1. calcium monosilicide (CaSi) [P6_3/mmc]: MACE-MPA-0 (machine-learned potential) volume 24.9 Å³ per atom; vs lab value: CaSi (Cmcm): volume = 24.22 Å³/atom (diffraction)
2. Pt3Al7 [Im-3m], -3% (110) biaxial strain: LDA volume 15.8 Å³ per atom
3. Ca2As [I4/mmm]: PET-MAD-S 1.6 (machine-learned potential) volume 27.1 Å³ per atom
4. Ni3PdIn2 [I4mm]: PBE volume 15.9 Å³ per atom
5. Mg5ZnO6 [C2/m], +0.75% biaxial strain in the (010) plane: rigid-ion Morse (force field) volume 9.5 Å³ per atom
6. Na2MnTlF7 [Ima2]: PBE+U volume 15.4 Å³ per atom
7. cubic silver(I) oxide, -0.75% strain applied along the [110] axis: PBEsol volume 17.3 Å³ per atom; vs lab value: unstrained Ag2O (Pn-3m): volume = 17.98 Å³/atom (diffraction)
8. ordered Sn0.5Si0.5O2 [Cmmm]: PBEsol volume 10.0 Å³ per atom
9. ZrTaCN [R3m]: PET-OMat-S (machine-learned potential) volume 11.8 Å³ per atom
10. Si7C [C2/m], +2.25% (001) biaxial strain: MACE-MPA-0 (machine-learned potential) volume 18.2 Å³ per atom
11. tantalum diselenide (TaSe2) [P6_3/mmc], +0.75% (0001) biaxial strain: PBE+D3(BJ) volume 21.8 Å³ per atom; vs lab value: unstrained TaSe2 (P63/mmc): volume = 21.58 Å³/atom (diffraction)
12. rosiaite (lead metaantimonate), +0.8% (10-10) biaxial strain: PBEsol volume 14.8 Å³ per atom; vs lab value: unstrained PbSb2O6 (P-31m): volume = 14.54 Å³/atom (diffraction)
13. BaSrZrNbO6 [F-43m]: r2SCAN volume 14.0 Å³ per atom
14. ZrVSi2 [Pmn2_1]: PET-OMAD-S (machine-learned potential) volume 15.0 Å³ per atom
15. In4GaPAs4 [I4mm], +2.25% (001) biaxial strain: PBE volume 23.3 Å³ per atom
16. MoReS3Se [Pm]: PBE+D3(BJ) volume 17.6 Å³ per atom
17. KYSn2O6 [I-42m]: PBEsol volume 12.7 Å³ per atom
18. AlB2N3 [Fmm2]: LDA volume 9.7 Å³ per atom
19. Nb3AlCN3 [Pmm2]: PET-OMat-S (machine-learned potential) volume 10.7 Å³ per atom
20. CoPd [R-3m]: PBE volume 13.3 Å³ per atom
21. C16 Zr2Ni [I4/mcm], +1.5% biaxial strain in the (100) plane: CHGNet 0.3.0 (machine-learned potential) volume 18.7 Å³ per atom; vs lab value: unstrained Zr2Ni (I4/mcm): volume = 18.32 Å³/atom (diffraction)
22. LiInO2 [I41/amd], -1.5% biaxial strain in the (001) plane: MACE-MPA-0+D3(BJ) (machine-learned potential) volume 10.8 Å³ per atom
23. ordered PbSe0.5Te0.5 [P3m1]: revPBE volume 42.5 Å³ per atom
24. zinc blende gallium arsenide: optB88-vdW volume 24.1 Å³ per atom; vs lab value: volume = 22.59 Å³/atom (diffraction)